When undoped LaGaO3 (Pnma) is measured, the band gap is 4.4 eV. PBEsol gives P substituting for O (site 2 of 2) in orthorhombic LaGaO3 (space group Pnma) (1 in 24) a calculated largest energy gap near the Fermi level of 1.602 eV and a calculated energy gap between occupied and unoccupied states of 0.402 eV. HSEsol predicts that neutral In on the P site (In(P)) (site 1 of 2) in ordered In0.75Al0.25P0.75As0.25 (space group Cm) (supercell of 32 atoms) (remark: doubtful: the moment doesn't fit the electron count, so bands are partly filled on this k-mesh) has a calculated largest energy gap near the Fermi level of 0.214 eV, a calculated energy gap between occupied and unoccupied states of 0.000 eV, a total magnetic moment per cell of 1 Bohr magnetons and a maximum local spin moment of 0.129 Bohr magnetons. N12-SX predicts that neutral S on the P site (S(P)) in a sheet of AuPS2 (supercell of 32 atoms) has a calculated largest energy gap near the Fermi level of 1.473 eV, a total magnetic moment per cell of 0.998 Bohr magnetons and a maximum local spin moment of 0.184 Bohr magnetons. In the lab, undoped CuInS2 (chalcopyrite, I-42d) shows a band gap of 1.55 eV (direct). HSE06 gives a Ca-on-In substitution (Ca(In)) in roquesite (copper indium sulfide) (1 in every 8 substituted) a calculated largest energy gap near the Fermi level of 1.320 eV and a calculated energy gap between occupied and unoccupied states of 0.000 eV.